First-principles data

Q: What does r²SCAN give for Pb6B10O21 (P-1)?
A: The electron density-of-states effective mass is 2.32 m_e, the smallest principal value of the conduction-band effective mass tensor is 0.80 m_e, the largest principal value of the conduction-band effective mass tensor is 27.73 m_e, the splitting between the lowest and next conduction bands at the conduction band minimum is 0.70 eV, the m*_DOS,h is 2.11 m_e and the smallest principal effective mass of holes is 0.69 m_e.

Task: estimate the r²SCAN result for SrRh2Ga2 (Fddd).
Answer: net magnetization 0.0 μB per atom

Q: What does r²SCAN give for MgIn2S4 (Fd-3m)?
A: The electronic dielectric constant is 5.61, the frequency of the lowest-lying optic mode at the zone centre is 56 cm^-1, the ω_max(Γ) with LO–TO splitting is 375 cm^-1 and the average frequency ω_avg of the polar lattice vibrations is 225 cm^-1.

Q: What does r²SCAN give for RuNb3As8 (Cm)?
A: The net magnetization is 0.0 μB per atom.

Q: What does r²SCAN give for Zn2Si2O11P2 (C2)?
A: The electronic dielectric constant is 2.36, the frequency of the lowest-lying optic mode at the zone centre is 27 cm^-1 and the ω_max(Γ) with LO–TO splitting is 1248 cm^-1.

Task: estimate the r2SCAN+D4 result for HfTe (P4/nmm).
Answer: mean atomic volume 25 Å^3/atom

Q: What does r2SCAN+rVV10 give for ZnLaSbO (P4/nmm)?
A: The ρ is 6.72 g/cm^3, the decomposition energy (negative if stable) is -73 meV atom⁻¹ and the cohesive energy is 4.84 eV atom⁻¹.

Task: estimate the r2SCAN+rVV10 result for ScSnO4B (Pnma).
Answer: theoretical electronic band gap 3.3 eV

Q: What does HSE give for BiLuSr2O6 (P21/c)?
A: The theoretical electronic band gap is 3.6 eV.

Experimentally, InAg2Er (Fm-3m) has a volume of 20.37 Å³/atom (diffraction).
Task: estimate the r²SCAN result for InAg2Er (Fm-3m).
Answer: mean atomic volume 21 Å^3/atom

Q: What does HSE give for ZnMgGe2O6 (R3)?
A: The theoretical direct band gap is 5.18 eV, the ρ is 5.62 g/cm^3 and the decomposition energy (negative if stable) is 23 meV atom⁻¹.

Task: estimate the r²SCAN result for GaPd2Y (Fm-3m).
Answer: ρ 8.66 g/cm^3, decomposition energy (negative if stable) 114 meV atom⁻¹, cohesive energy 4.60 eV atom⁻¹ and DOS(EF) 0.48 per eV per atom

Task: estimate the r²SCAN result for RbScO2 (R-3m).
Answer: net magnetization 0.0 μB per atom

Q: What does r2SCAN+D4 give for LaOI (P4/nmm)?
A: The ρ is 5.83 g/cm^3 and the decomposition energy (negative if stable) is -180 meV atom⁻¹.

Q: What does GGA-PBE give for Sn2SrAs2 (R-3m)?
A: The ρ is 5.49 g/cm^3, the decomposition energy (negative if stable) is -45 meV atom⁻¹, the cohesive energy is 3.33 eV atom⁻¹ and the DOS(EF) is 0.03 per eV per atom.

Q: What does PBEsol with the coupling to phonons give for Ti2InC (P63/mmc)?
A: The Sommerfeld coefficient is 3.08 mJ/(mol K²).